CsCl-type PdIn / DFT-r2SCAN (remark: without LO-TO splitting) / ω_max(Γ) 139 cm^-1
SmZnPO (space group R-3m) / DFT-r2SCAN (remark: without LO-TO splitting) / ω_max(Γ) 450 cm^-1
beta-Gd₂B₄O₉ / DFT-r2SCAN (remark: without LO-TO splitting) / ω_max(Γ) 1372 cm^-1
trigonal Bi₄SiTe₇ (space group P3̄m1, trigonal) / r²SCAN+rVV10 (remark: has imaginary modes; without LO-TO splitting) / ω_max(Γ) 222 cm^-1
Ba2Cu5F14 (space group C2/c) / DFT-r2SCAN (remark: has imaginary modes; without LO-TO splitting) / ω_max(Γ) 551 cm^-1
orthorhombic In₂SnO₅ (space group Cmcm, orthorhombic) / DFT-r2SCAN (remark: without LO-TO splitting) / ω_max(Γ) 759 cm^-1
rhombohedral Cu₂MgSe₂ (space group R3̄m, rhombohedral) / DFT-r2SCAN (remark: without LO-TO splitting) / ω_max(Γ) 303 cm^-1
orthorhombic Ba₂TaAs₃ (space group Cmcm, orthorhombic) / r²SCAN+rVV10 (remark: without LO-TO splitting) / ω_max(Γ) 256 cm^-1
Sr2FeH6 (space group Fm-3m) / DFT-r2SCAN (remark: without LO-TO splitting) / ω_max(Γ) 1649 cm^-1
brownmillerite Ca₂Cr₂O₅ / r²SCAN+U (remark: without LO-TO splitting) / ω_max(Γ) 799 cm^-1
triclinic MnInCr₂O₆ (space group P1, triclinic) / r²SCAN+U (remark: without LO-TO splitting) / ω_max(Γ) 666 cm^-1
MnV2TeO7 (space group P-1) / r²SCAN+U (remark: without LO-TO splitting) / ω_max(Γ) 915 cm^-1
trigonal InGeS₃ (space group P3̄1m, trigonal) / r²SCAN+rVV10 (remark: without LO-TO splitting) / ω_max(Γ) 391 cm^-1
cubic Zn₂TiO₄ (space group Fd3̄m, cubic) / DFT-r2SCAN (remark: without LO-TO splitting) / ω_max(Γ) 763 cm^-1 [lab value: Zn2TiO4 (alloy, Fd-3m): highest zone-centre phonon 721 cm⁻¹ (295 K, polarized Raman)]
chalcopyrite BeSiAs₂ (space group I4̄2d, tetragonal) / DFT-r2SCAN (remark: without LO-TO splitting) / ω_max(Γ) 555 cm^-1
Ag4TiTe4 (space group I-42m) / r²SCAN+rVV10 (remark: without LO-TO splitting) / ω_max(Γ) 250 cm^-1
Na2PtF6 (space group P321) / DFT-r2SCAN (remark: without LO-TO splitting) / ω_max(Γ) 603 cm^-1
orthorhombic RbV(HPO₃)₂ (space group Cmc2₁, orthorhombic) / r²SCAN+U (remark: without LO-TO splitting) / ω_max(Γ) 2556 cm^-1
Cs4Co3F10 (space group P-1) / r²SCAN+U (remark: without LO-TO splitting) / ω_max(Γ) 484 cm^-1
orthorhombic MgFeScO₄ (space group Imma, orthorhombic) / r²SCAN+U (remark: without LO-TO splitting) / ω_max(Γ) 701 cm^-1
Y2Ag2SeS3 (space group Cm) / DFT-r2SCAN (remark: without LO-TO splitting) / ω_max(Γ) 307 cm^-1
monoclinic CrSbS₂ (space group P2₁/m, monoclinic) / DFT-r2SCAN (remark: has imaginary modes; without LO-TO splitting) / ω_max(Γ) 360 cm^-1
hexagonal Cs₂CO₃ (space group P6₃/mmc, hexagonal) / DFT-r2SCAN (remark: has imaginary modes; without LO-TO splitting) / ω_max(Γ) 1394 cm^-1
monoclinic NaCu₃F₇ (space group C2/c, monoclinic) / DFT-r2SCAN (remark: without LO-TO splitting) / ω_max(Γ) 567 cm^-1